DFT results

DFT-PBEsol run on Ga5NPAs3 in Cm, neutral gallium vacancy defect (site 2 of 5), 30-atom cell finished: theoretical gap between filled and empty levels = 0.000 eV
DFT-PBEsol run on ZrScAl6 in Fm-3m finished: volume = 16.8 Å³ per atom
DFT-PBEsol run on Fe3Co5 in R-3m, neutral interstitial boron, 32-atom cell, Fe-rich finished: formation energy = 0.99 eV
DFT-r2SCAN run on LaNiCuSi2 in P4/nmm, (100) surface, 8.2 Å film finished: mean distance to the nearest neighbour = 2.492 Å, distance between the film's outermost nuclei = 6.209 Å, shortest distance between two atoms = 2.292 Å
HISS run on (110) MgPd5Ag4 surface in P4/mmm, 4.5 Å film finished: theoretical band gap = 0.00 eV
DFT-r2SCAN run on Ag in Cmcm finished: volume = 17.3 Å³ per atom [experiment: Ag (Fm-3m): volume 16.87 Å³/atom (diffraction)]
DFT-PBEsol run on Cs3RbBr4 in I4/mmm, neutral Rb interstitial, 32-atom cell, from the pure elements finished: formation energy = 1.64 eV
DFT-PBEsol run on PtNi5Se8 in I-4m2, neutral nickel vacancy defect (6-fold site), 28-atom cell, from the pure elements finished: formation energy = 1.73 eV
vdW-DF-C09 run on ordered Sr0.5Ca0.5O in P4/mmm, nitrogen substituting for oxygen (next to 2 Ca and 4 Sr), 1 in 16 finished: net spin moment of the cell = 1 μB, largest spin moment on one atom = 0.691 μB
DFT-PBEsol run on ordered In0.75Al0.25As in P-4m2, neutral indium antisite on the arsenic site (next to 2 Al and 2 In), 32-atom cell finished: net spin moment of the cell = 0.092 μB, largest spin moment on one atom = 0.013 μB
TPSSh run on MgC2 in P42/mnm finished: theoretical widest gap near the Fermi level = 3.458 eV, theoretical gap between filled and empty levels = 3.458 eV
r2SCAN+SOC run on BaPt4B4 in I4/m (remark: doubtful: it includes the strain energy of another functional's geometry) finished: formation energy = -0.44 eV per atom
r2SCAN+rVV10 run on TaW7 in P4/mmm, lead substituting for tantalum, 1 in 4 finished: density of states within about 0.4 eV of the Fermi level = 0.378 states/eV per atom
LAK run on MgSbSe2Br in C2/m finished: hole mass (harmonic mean over directions) = 1.791 m_e
BEEF-vdW run on MgPd4Sb in C2/m, neutral Pd-on-Mg antisite, 36-atom cell finished: density of states within about 0.4 eV of the Fermi level = 0.411 states/eV per atom
DFT-HSE06 run on ordered Ta0.75Nb0.25Mo in Im-3m finished: theoretical band gap = 0.00 eV